Computed values

compound  symmetry  case  method  calculated energy gap [eV]  measured
ordered In₀.₅Al₀.₅N  P3m1  -  PBE0@PBE  2.4  In0.5Al0.5N (alloy, wurtzite, P63mc): optical gap 2.56 eV (film, sputtered on sapphire, degenerate n-type 10^20-10^21 cm-3, Burstein-Moss shifted)
WSSe  P-3m1  -  GW (G0W0 from PBE)  1.1  WSSe (P3m1): optical gap 1.9 eV (film, 1 layer, 0 K, photoluminescence)
cobalt platinum nickel silicide (Co₂PtNiSi₄)  Pm  -1.5% biaxial strain in the (001) plane, other dimensions held  r2SCAN  0.0  -
intermetallic NbNiAl₂  I-4m2  +2% uniaxial strain along [100], other dimensions held  WC  0.0  -